Calculations on a (0 1 0) slab of silver aluminum sulfide (AgAlS2) (Pna2_1, no. 33) (11.8 Å film) with HSE yield a calculated minimum direct band gap of 3.261 eV. Experimentally, bulk AgAlS2 (chalcopyrite, I-42d) has a band gap of 3.13 eV. With HSE, we obtain for the (110) surface of SiN2 (Pa-3) (6.3 Å film) a calculated minimum direct band gap of 1.966 eV. With HSE, we obtain for a (0 1 0)-oriented ordered Rb0.5Na2.5As surface (Immm, no. 71) (13.4 Å film) a calculated minimum direct band gap of 0.587 eV. With HSEsol, we obtain for the (001) surface of K2MgH4 (I4/mmm) (20.1 Å film) a calculated minimum direct band gap of 3.500 eV. With HSE, we obtain for the (100) surface of MgSnN2 (Pna21) (8.9 Å film) a calculated minimum direct band gap of 1.343 eV. Experimentally, bulk MgSnN2 (alloy, Fm-3m) has a band gap of 2.3 eV. Calculations on the (11-20) surface of NaCuBrI (P3m1) (6.5 Å film) with HSE yield a calculated minimum direct band gap of 3.953 eV. With sX-LDA, we obtain for a (11-20)-oriented CsAcSSe surface (R3m, no. 160) (4.5 Å film) a calculated minimum direct band gap of 2.712 eV. Calculations on a film with its surfaces parallel to the (11-20) planes of yttrium platinum arsenide (Y2PtAs2) (about 8 Å thick (on the ordered crystal's own axes), with Ni for the outermost Pt) with GGA-PBEsol (remark: doubtful: the gap is so narrow that the bands may be crossed or inverted) yield a calculated minimum direct band gap of 0.084 eV. With HSE, we obtain for In2STe2 (Imm2, no. 44) a calculated minimum direct band gap of 1.907 eV. With HSE, we obtain for ordered Cd0.5Zn0.5S (Pmc2_1, no. 26) a calculated minimum direct band gap of 2.596 eV. Calculations on a (0 0 1)-oriented ordered In0.5GaAl0.5S3 surface (C2/c, no. 15) (9.3 Å film) with SCAN+rVV10 yield a calculated minimum direct band gap of 1.976 eV. Calculations on a (1 1 0)-oriented intermetallic BaCaHgBi2 surface (Cmc2_1, no. 36) (9.4 Å film) with HSE yield a calculated minimum direct band gap of 0.966 eV. Calculations on the (010) surface of In2Al2AsSb3 (P1) (11.0 Å film) with HSE12s yield a calculated minimum direct band gap of 1.407 eV. Calculations on hafnium sulfide (HfS) (I4_1md, no. 109) with HLE16 (remark: doubtful: the gap is so narrow that the bands may be crossed or inverted) yield a calculated minimum direct band gap of 0.111 eV. Calculations on TlHgCl3 (Pnma) with GGA-PBEsol yield a calculated minimum direct band gap of 2.537 eV. Experimentally, it has a band gap of 2.74 eV (single crystal, 292 K, optical absorption edge). With HSE, we obtain for a (1 0 0)-oriented ordered In0.8Al0.2P0.2Sb0.8 surface (Imm2, no. 44) (8.9 Å film) a calculated minimum direct band gap of 1.423 eV.